Computed values

Calculations on MgSn3Se4 in Cmmm, orthorhombic with PET-OMat-S (machine-learned potential) (remark: without LO-TO splitting) yield a highest phonon wavenumber at q = 0 (without LO–TO splitting) of 182 cm^-1. With MACE-MPA-0 (machine-learned potential), we obtain for Sr2CaO2ClBr in I4mm, tetragonal (remark: without LO-TO splitting) a highest phonon wavenumber at q = 0 (without LO–TO splitting) of 531 cm^-1. Calculations on V4InZnC2 in P-6m2 with DFT-PBEsol (remark: without LO-TO splitting) yield a highest phonon wavenumber at q = 0 (without LO–TO splitting) of 723 cm^-1. Calculations on CaV2O6 (calcium metavanadate) in C2/m, monoclinic (under uniaxial strain of +1% in the [001] direction) with DFT-r2SCAN (remark: without LO-TO splitting) yield a highest phonon wavenumber at q = 0 (without LO–TO splitting) of 1001 cm^-1. Experimentally, unstrained CaV2O6 (C2/m) has a highest zone-centre phonon of 958 cm⁻¹ (powder, Raman spectroscopy). With r²SCAN+rVV10, we obtain for Si3O4 in P21/c (remark: without LO-TO splitting) a highest phonon wavenumber at q = 0 (without LO–TO splitting) of 937 cm^-1. Calculations on MgCrTeO6 in P312, trigonal with HSEsol (remark: without LO-TO splitting) yield a highest phonon wavenumber at q = 0 (without LO–TO splitting) of 729 cm^-1. Calculations on Y2ScInN4 in Cmmm with DFT-r2SCAN (remark: without LO-TO splitting) yield a highest phonon wavenumber at q = 0 (without LO–TO splitting) of 629 cm^-1. With DFT-PBEsol, we obtain for BaMgCu2Si2 in P-3m1, trigonal (remark: without LO-TO splitting) a highest phonon wavenumber at q = 0 (without LO–TO splitting) of 301 cm^-1. With DFT-r2SCAN, we obtain for CdZn5Te6 in P3m1, trigonal (at the lattice parameters of MgZn5Te6) (remark: without LO-TO splitting) a highest phonon wavenumber at q = 0 (without LO–TO splitting) of 200 cm^-1. With PET-OMat-S (machine-learned potential), we obtain for BAl3P2As2 in Pmm2, orthorhombic (remark: without LO-TO splitting) a highest phonon wavenumber at q = 0 (without LO–TO splitting) of 602 cm^-1. With DFT-r2SCAN, we obtain for Tl3VO4 (thallium(I) orthovanadate) in Imm2, orthorhombic (remark: without LO-TO splitting) a highest phonon wavenumber at q = 0 (without LO–TO splitting) of 833 cm^-1. Calculations on AgInI4 in I-4, tetragonal (P = 3 GPa) with PBEsol+D3(BJ) (remark: without LO-TO splitting) yield a highest phonon wavenumber at q = 0 (without LO–TO splitting) of 195 cm^-1. Calculations on SnPb3S3Se in R3m, rhombohedral with DFT-PBEsol (remark: without LO-TO splitting) yield a highest phonon wavenumber at q = 0 (without LO–TO splitting) of 227 cm^-1. Calculations on Ge5S2Se2Te in R3m, rhombohedral with DFT-PBEsol (remark: without LO-TO splitting) yield a highest phonon wavenumber at q = 0 (without LO–TO splitting) of 248 cm^-1. With DFT-HSE06, we obtain for CaV2Ga4 in I4/mmm, tetragonal (remark: without LO-TO splitting) a highest phonon wavenumber at q = 0 (without LO–TO splitting) of 290 cm^-1. Calculations on Ga2AlB2N5 in Imm2 (at 4 GPa) with r²SCAN+rVV10 (remark: without LO-TO splitting) yield a highest phonon wavenumber at q = 0 (without LO–TO splitting) of 1027 cm^-1. With DFT-r2SCAN, we obtain for BaCu2O2 in I41/amd, tetragonal (shear strain of +1.5% between the [100] and [001] directions) (remark: without LO-TO splitting) a highest phonon wavenumber at q = 0 (without LO–TO splitting) of 612 cm^-1. Calculations on RhGaBr6 in C2 with rVV10 (remark: without LO-TO splitting) yield a highest phonon wavenumber at q = 0 (without LO–TO splitting) of 246 cm^-1. With DFT-HSE06, we obtain for CdZn3S3Te in P3m1, trigonal (remark: without LO-TO splitting) a highest phonon wavenumber at q = 0 (without LO–TO splitting) of 332 cm^-1. With DFT-r2SCAN, we obtain for HfNb2Mo in P4/mmm (+3% shear strain between [001] and [100]) (remark: without LO-TO splitting) a highest phonon wavenumber at q = 0 (without LO–TO splitting) of 223 cm^-1. Calculations on Sr2Fe2OSe2F2 in I4/mmm, tetragonal (P = 12 GPa) with MACE-MPA-0 (machine-learned potential) (remark: without LO-TO splitting) yield a highest phonon wavenumber at q = 0 (without LO–TO splitting) of 503 cm^-1. With DFT (LDA), we obtain for LaClBrI in R3m (remark: without LO-TO splitting) a highest phonon wavenumber at q = 0 (without LO–TO splitting) of 290 cm^-1. Calculations on Zr3Sc3Ru2Pd4 in I4/mmm, tetragonal (ε_biax = +0.8% in the (110) plane) with DFT-PBEsol (remark: without LO-TO splitting) yield a highest phonon wavenumber at q = 0 (without LO–TO splitting) of 257 cm^-1. Calculations on V7Cr in I4/mmm (+3% biaxial strain in the (001) plane, other dimensions held) with PET-MAD-S 1.6 (machine-learned potential) (remark: without LO-TO splitting) yield a highest phonon wavenumber at q = 0 (without LO–TO splitting) of 246 cm^-1.